Simulation summary

MoAg (Cmmm) (+2% uniaxial strain along [001]) was studied in DFT (PBE), where its lowest Γ-point phonon frequency excluding acoustic modes (imaginary reported as negative) equals 48.93 cm-1.
Within AM05, Mg5ZnO6 (#12) ((001) biaxial strain, ε∥ = +2%, ε⊥ = 0) is found to have a calculated minimum direct band gap of 3.339 eV.
Within DFT (PBEsol), TaW2N3 (#187) (uniaxial strain ∥ [0001]: +1%) is found to have a unit-cell edge length a of 2.870 Å, a lattice parameter c of 17.39 Å, a calculated density of 15.82 g/cm^3, a mean NN distance of 2.188 Å, a shortest bond length from N to its first coordination sphere of 2.163 Å and a longest N–X distance (X = first-shell neighbor) of 2.235 Å.
Within PET-MAD-S 1.6 (machine-learned potential), Cd8SSe3Te4 (C2/m) is found to have a bulk modulus K of 58 GPa.
Within DFT (PBE), InGaPAs (#25) (remark: doubtful: the gap is so narrow that the bands may be crossed or inverted) is found to have a calculated band gap of 0.1 eV.
Within DFT (LDA), NbW2MoS8 (#156) (biaxial ε∥ = -2%, (0001) plane) is found to have a mean density of states in a window of roughly ±0.4 eV centred on EF of 0.190 states/eV per atom.
Within PBE0@PBE, Mg3H4O5 (#164) is found to have a calculated band gap of 6.8 eV.
TiMo (C2/m) (+2.25% uniaxial strain along [001], other dimensions held) was studied in BLYP, where its mean density of states in a window of roughly ±0.2 eV centred on EF equals 1.338 states/eV per atom.
ZrMoS4 (P-6m2) (+1.5% uniaxial strain along [11-20]) was studied in PBE+D3(BJ), where its calculated band gap equals 0.0 eV.
Experiment gives unstrained Sb2Te3 (rhombohedral, R-3m) a highest zone-centre phonon of 165 cm⁻¹ (Raman spectroscopy). Sb2Te3 (antimony tritelluride) (#166) (biaxial ε∥ = +1%, (0001) plane) was studied in PET-OMat-S+D3(BJ) (machine-learned potential) (remark: without LO-TO splitting), where its top zone-centre optical mode equals 156 cm-1.
NiClI (#160) was studied in PET-OMat-S+D3(BJ) (machine-learned potential), where its enthalpy of formation equals -0.6 eV atom⁻¹.
Experiment gives unstrained Al2O3 (sapphire, R-3c) a band gap of 9.0 eV. Within HSE06@PBE, Al2O3 (aluminium oxide) (#160) (uniaxial strain ∥ [0001]: +1.2%) is found to have a calculated minimum direct band gap of 5.971 eV.
Within PET-OMat-S+D3(BJ) (machine-learned potential), Mg5S2Se2Te (#160) is found to have a bulk modulus K of 49 GPa.
Within RPBE, CuSeO4 (copper(II) selenate) (#63) is found to have a cell volume per atom of 13 Å^3/atom.
As measured, Na2SnO3 (C2/c) has a band gap of 4.2 eV (powder, diffuse reflectance at room temperature). Within DFT (LDA), Na2SnO3 (sodium metastannate) (#63) is found to have a calculated band gap of 1.9 eV.
KBi2TaO6 (P4mm) was studied in DFT (PBE), where its hole eff. mass (directional harmonic avg.) equals 1.255 m_0.
In4AlN2Sb3 (#160) was studied in DFT (PBE), where its cell volume per atom equals 26 Å^3/atom.
Within SevenNet-0 (machine-learned potential), Sn2CdSeTe2 (#156) is found to have an elastic stiffness coefficient c44 of 20.44 GPa, a Poisson's ratio (Voigt–Reuss–Hill average) of 0.351, a polycrystalline longitudinal sound velocity of 3.113 km/s, a polycrystalline transverse sound velocity of 1.493 km/s and a Debye temperature from elastic constants of 161.8 K.
Within SevenNet-l3i5 (machine-learned potential), GaVS4 (#65) (pressurized to 2.5 GPa) is found to have a cell volume per atom of 19 Å^3/atom.
HfTaMoC3 (#164) was studied in MACE-MPA-0 (machine-learned potential), where its cell volume per atom equals 11 Å^3/atom.
Within vdW-DF-cx, SrLaGaO4 (strontium lanthanum gallate) (#107) is found to have an electron effective mass m* of 0.74 m_0.
Within DFT (r2SCAN), SnWO5 (Cm) (+1.5% biaxial strain in the (001) plane) is found to have a longest Sn–X distance (X = first-shell neighbor) of 2.148 Å and a perpendicular strain ε⊥ along the (001) normal of -1.111 %.
GeSiO4 (P63) (-3% biaxial strain in the (0001) plane, other dimensions held) was studied in revPBE+D3(BJ), where its calculated band gap equals 4.5 eV.
TiSiC2 (P63mc) (on the lattice of HfSiC2) was studied in DFT (PBE), where its mean NN distance equals 2.016 Å and its mean bond length between the Ti site and its 4 nearest neighbours equals 2.099 Å.